| Crystal | Space group | System | Theory | Remark | Result | observed |
|---|---|---|---|---|---|---|
| AlB2-type titanium diboride | P6/mmm | - | revTPSS | - | lattice parameter along the a axis 3.020 angstrom; c 3.193 angstrom | a = 3.029, c = 3.229 Å (powder, 300 K, X-ray diffraction) |
| β-iron(II) sulphate | - | - | rev-vdW-DF2 | - | cell volume per atom 11.8 Å³/atom | volume = 11.81 Å³/atom (293 K, diffraction) |
| NaBa4Sb3O12 | Im-3m | - | RPBE | - | static dielectric constant ε_0 45.1 | static permittivity = 14.8 (cubic, at 1 MHz) |
| pyrochlore ytterbium dititanate | - | - | SCAN | - | net spin moment 0.18 μB/atom | - |
| monoclinic chromic chloride | - | - | r2SCAN0 | - | net spin moment 0.75 μB/atom | CrCl3 (rhombohedral low-temperature phase, R-3): saturation moment per atom = 0.75 μB (in a saturating field, 2 K, magnetization) |
| Cr3Si | Pm-3n | - | DFT (r2SCAN) | - | lattice parameter along the a axis 4.507 angstrom | a = 4.56 Å (cubic) |
| rhombohedral lanthanum aluminium oxide | - | - | PBE+D3 | - | calculated E_g 4.00 eV | band gap = 5.6 eV (single crystal, optical measurement) |
| Hg3Cs2S4 | Ibam | - | r2SCAN-L | - | cell volume per atom 30.1 Å³/atom | volume = 29.19 Å³/atom (293 K, diffraction) |
| delta-CsPbI3 | Pnma | on the r2SCAN+rVV10 structure | DD-r2SCANH with spin-orbit coupling | - | calculated direct band gap 3.24 eV | - |
| A15-type V3Ge | - | - | vdW-DF2 | - | orientation-averaged shear modulus G 36.7 GPa; Young's modulus (isotropic average) 102 GPa; ν (polycrystalline) 0.393; elastic stiffness constant C11 218 GPa; elastic stiffness constant C12 131 GPa; elastic stiffness constant C13 131 GPa | C11 = 291.4 GPa (A15, single crystal, 298 K), C12 = 108.2 GPa (A15, single crystal, 298 K) |
| cementite (Fe3C) | Pnma | - | optB86b-vdW | - | cell volume per atom 9.2 Å³/atom | volume = 9.66 Å³/atom (60 K, diffraction) |
| lacunar spinel Nb4GaS8 | - | - | PBE+D3 | - | E_f -1.08 eV/atom | - |
| rock-salt NaBr | Fm-3m | - | HSE06+D3 | of the electrons alone, at long wavelengths | optical refractive index 1.67; Δn 0.000 | refractive index = 1.6412 (B1, at 589 nm) |
| scheelite-type lead tungsten oxide | I41/a | - | r2SCAN+rVV10 | - | static dielectric constant ε_0 20.6 | static permittivity = 21.4 (ceramic, microwave frequency) |
| UAl3 | Pm-3m | - | HSE06+D3 | - | E_f -0.35 eV/atom | formation enthalpy = -105 kJ/mol (give or take 0.024, at 293 K, by solution calorimetry) |
| β-FeB | Pnma | - | vdW-DF3-opt2 | - | E_f -0.39 eV/atom | formation enthalpy = -71.13 kJ/mol (298 K) |
| La3CuO2S3 | Pnma | - | HSEsol | - | calculated E_g 1.74 eV | - |
| orthorhombic silicon monophosphide | Cmc21 | structure relaxed with r2SCAN+rVV10 | B3LYP | it relaxed far from the starting structure | calculated E_g 2.43 eV | band gap = 1.71 eV |
| wurtzite AlN | P63mc | - | B3LYP | - | E_f -1.69 eV/atom | formation enthalpy = -1.65 eV/atom (298 K, dissociation pressure) |
| Rb2AgVS4 | Fddd | - | r2SCAN0 | - | calculated E_g 3.33 eV | - |
| rhombohedral Bi2Te3 | R-3m | - | DFT (r2SCAN) | - | lattice parameter along the a axis 4.419 angstrom; c 32.664 angstrom | a = 4.382 Å (powder XRD) |
| cubic cobaltous oxide | Fm-3m | - | vdW-DF-cx | - | site-resolved spin magnetic moment of Co 2.29 Bohr magnetons | ordered moment = 3.8 μB (rock salt, for Co) |
| α-manganomanganic oxide | - | - | r2SCANh | - | elastic stiffness constant C33 174 GPa; elastic stiffness constant C44 54.9 GPa; elastic stiffness constant C66 26.4 GPa | - |
| Cr23C6 | Fm-3m | - | r2SCAN0 | - | site-resolved spin magnetic moment of Cr 3.80 Bohr magnetons | - |